First-principles data

Crystal & Space group & System & Functional & Remark & Cell volume per atom [Å3/atom] & measured \\
\hline
ordered Ge0.5Si0.5O2 & #14 & - & PET-OMAD-S (machine-learned potential) & - & 8.6 & - \\
ScAlP2 & #156 & - & PET-OMat-S (machine-learned potential) & - & 23.5 & - \\
GeSb2Se2Te2 & #160 & - & rVV10 & - & 30.0 & - \\
InVO4 & #65 & - & rSCAN & - & 11.2 & InVO4 (Cmcm): volume = 13.53 Å³/atom (diffraction) \\
Sn2GeSe3 & #164 & (0001) biaxial strain, ε = -2.25% & PBE & - & 25.4 & - \\
WSTe & P-6m2 & at 1.5 GPa & PBE+D3(BJ) & - & 19.9 & - \\
YNbO4 & Cmmm & at 6 GPa & LAK & - & 13.1 & YNbO4 (C2/c) at ambient pressure: volume = 12.22 Å³/atom (diffraction) \\
zinc-blende GaSb & #216 & - & PBEsol & - & 28.5 & - \\
BiGeSbTe4 & #119 & - & PET-OMat-S (machine-learned potential) & - & 33.5 & - \\
MgCdCo2O4 & #160 & - & PET-OMat-S (machine-learned potential) & - & 13.4 & - \\
Si5Ge2Sn3 & R3m & -1.5% biaxial strain in the (0001) plane & PET-OMAD-S (machine-learned potential) & - & 23.9 & - \\
ScInAl2O6 & P-3m1 & +2% uniaxial strain along [11-20] & SevenNet-0 (machine-learned potential) & - & 11.0 & - \\
CdBeSeTe & #156 & - & PBE & - & 26.1 & - \\
Ba2TiSnO6 & P4/mmm & at 5 GPa & rigid-ion Morse (force field) & - & 13.0 & - \\
GaSBr & #59 & - & vdW-DF-cx & - & 22.4 & - \\
Ti8Si5Ge3 & P2/m & - & PET-OMAD-S (machine-learned potential) & doubtful & 14.6 & - \\